Calculated properties

| formula | symmetry | case | functional | volume [Å³/atom] | measured |
|---|---|---|---|---|---|
| ordered Mo0.5W0.5N2 | P-6m2, #187 | 2 + 2 superlattice | optB86b-vdW | 10 | - |
| MoSi2-type Au2Al | - | - | PBEsol | 16 | - |
| Pd2AgHg | P4/mmm | - | SOGGA11 | 17 | - |
| La2CuAuIn2Ga4 | Pmm2, #25 | 1 + 1 superlattice | PBEsol | 21 | - |
| AlB2-type MgB2 | P6/mmm | - | CHGNet 0.3.0 (machine-learned potential) | 10 | volume = 9.68 Å³/atom (diffraction) |
| MoWO6 | P3 | 2 + 2 superlattice | r2SCAN | 12 | - |
| NaCuZrS3 | Cmcm, #63 | - | PBEsol | 19 | - |
| W2HfVS8 | Pmm2, #25 | 1 + 1 superlattice | rev-vdW-DF2 | 19 | - |